When iodine monochloride (ICl) [P21/c] is calculated with revPBE (remark: it relaxed far from the starting structure), the formation energy is -0.17 eV per atom. Experiment gives ICl (P21/c) a formation enthalpy of -8 kcal/mol (298 K).

We ran PBE+D3 on ZrSe3 [P21/m] and found that its formation energy is -1.09 eV per atom.

We ran RPBE on KPb2Cl5 [P21/c] and found that its formation energy is -1.39 eV per atom.

When AgTe [Pnma] is calculated with DFT-PBEsol, the formation energy is -0.01 eV per atom.

We ran DFT-PBEsol on GdPt [Pnma] and found that its formation energy is -1.19 eV per atom. When GdPt (Pnma) is measured, the formation enthalpy is -218.6 kJ/mol (powder, direct synthesis calorimetry).

When orthoferrite SmFeO3 is calculated with r2SCAN+D3, the formation energy is -2.82 eV per atom. When SmFeO3 (Pnma) is measured, the formation enthalpy is -2.834 eV/atom (compiled experimental thermochemistry).

When Heusler Co2FeGe is calculated with rVV10, the formation energy is -0.10 eV per atom. Measurements on it find a formation enthalpy of -46.39 kJ/mol (powder, 298 K, high-temperature direct synthesis calorimetry).

When orthorhombic arsenic pentoxide is calculated with PBE+D3, the formation energy is -1.09 eV per atom. As measured, it has a formation enthalpy of -221.1 kcal/mol (298 K).

When delta-molybdenum mononitride [P63mc] is calculated with HSEsol, the formation energy is -0.55 eV per atom. In experiments on MoN (phase not stated), the formation enthalpy is -70 kJ/mol, or -0.363 eV/atom.

When marcasite-type osmium diphosphide is calculated with LAK, the formation energy is -0.52 eV per atom. Experimentally, it has a formation enthalpy of -33 kcal/mol (298 K).

When Pd2HfGa [Fm-3m] is calculated with DFT-PBE, the formation energy is -0.72 eV per atom.

We ran BEEF-vdW on potassium triborate (KB3O5) [P21/c] and found that its formation energy is -2.41 eV per atom. When K2B6O10 (phase not stated) is measured, the formation enthalpy is -1107.4 kcal/mol (polycrystal, 298 K, solution calorimetry).

When Heusler Ni2VSn [Fm-3m] is calculated with DFT-PBEsol, the formation energy is -0.14 eV per atom.

We ran rVV10 on Na2SO3 [P-3] and found that its formation energy is -1.77 eV per atom. When Na2SO3 (P-3) is measured, the formation enthalpy is -261.2 kcal/mol (291 K).

When YCu2 [Imma] is calculated with PBE+D3, the formation energy is -0.23 eV per atom.

We ran r2SCAN0 on barium yttrium tantalate (Ba2YTaO6) [Fm-3m] and found that its formation energy is -3.52 eV per atom.